* monoclinic In₄AlP₄Sb (Cm, no. 8): SevenNet-0 (machine-learned potential) cell volume per atom 26.9 Å³/atom
* rhombohedral ZrTaC₂ (R-3m, no. 166): vdW-DF2 cell volume per atom 12.7 Å³/atom
* tetragonal SnCdO₂ (P4mm, no. 99): MACE-MPA-0+D3(BJ) (machine-learned potential) cell volume per atom 16.1 Å³/atom
* Pt (Fm-3m): GFN1-xTB (tight binding) cell volume per atom 17.3 Å³/atom [expt.: volume 15.08 Å³/atom (diffraction)]
* trigonal Pt₂HgTe₃ (P-3m1, no. 164): r2SCAN cell volume per atom 25.4 Å³/atom
* rhombohedral Mo₂Ru₃ (R-3m, no. 166): RPBE cell volume per atom 14.9 Å³/atom
* HfGeO4 (I41/a), at 20 GPa: r2SCAN cell volume per atom 9.6 Å³/atom [expt.: HfGeO4 (I41/a) at ambient pressure: volume 10.34 Å³/atom (diffraction)]
* trigonal ordered SnS₁.₇₅Se₀.₂₅ (P3m1, no. 156): PBE+D3(BJ) cell volume per atom 22.9 Å³/atom
* monoclinic Ta₂W₃CN₄ (Cm, no. 8): PET-MAD-S 1.6 (machine-learned potential) cell volume per atom 10.5 Å³/atom
* hexagonal Zr₃Co₃GeSi₂ (P-6, no. 174): LDA cell volume per atom 14.2 Å³/atom
* MoPt (P4/mmm): EAM (force field) cell volume per atom 15.8 Å³/atom
* tetragonal AgBiGe₂P₄ (I-4, no. 82), +2% biaxial strain parallel to (001): LDA cell volume per atom 22.4 Å³/atom
* brookite titanium dioxide (Pbca, no. 61), +0.8% biaxial strain parallel to (010): PBE cell volume per atom 11.0 Å³/atom [expt.: unstrained TiO2 (Pbca): volume 10.72 Å³/atom (diffraction)]
* tetragonal HfVN₂ (P4/mmm, no. 123), spin-restricted: PBEsol cell volume per atom 10.1 Å³/atom
* Lu4PO4Cl (C2/m): PBE (remark: doubtful) cell volume per atom 16.9 Å³/atom
* monoclinic Al₃Nb₃N₈ (Pm, no. 6): PBEsol cell volume per atom 13.2 Å³/atom
* orthorhombic Cs₃Rb₃O₂Br₂ (Fmmm, no. 69), -1.5% biaxial strain parallel to (001): SevenNet-l3i5 (machine-learned potential) cell volume per atom 37.2 Å³/atom
* monoclinic InSn (C2/m, no. 12): PBEsol cell volume per atom 25.8 Å³/atom
* orthorhombic WGe₂SiO₈ (Immm, no. 71), -1.2% biaxial strain parallel to (001): PET-MAD-S 1.6 (machine-learned potential) cell volume per atom 9.3 Å³/atom
* trigonal AgCu₂Au (P3m1, no. 156), +1.2% biaxial strain parallel to (10-10): revPBE cell volume per atom 15.8 Å³/atom
* rhombohedral La₃ScO₆ (R-3, no. 148): SevenNet-0 (machine-learned potential) cell volume per atom 16.7 Å³/atom
* wurtzite aluminum arsenide: PBEsol cell volume per atom 23.0 Å³/atom [expt.: AlAs (F-43m): volume 22.67 Å³/atom (diffraction)]
* δ′-Ti2N (I41/amd), +1% biaxial strain in the (100) plane: PET-MAD-S 1.6 (machine-learned potential) cell volume per atom 12.7 Å³/atom [expt.: unstrained Ti2N (I41/amd): volume 12.58 Å³/atom (diffraction)]
* orthorhombic ordered NiP₀.₅As₀.₅ (Amm2, no. 38): PET-OMat-S (machine-learned potential) cell volume per atom 13.5 Å³/atom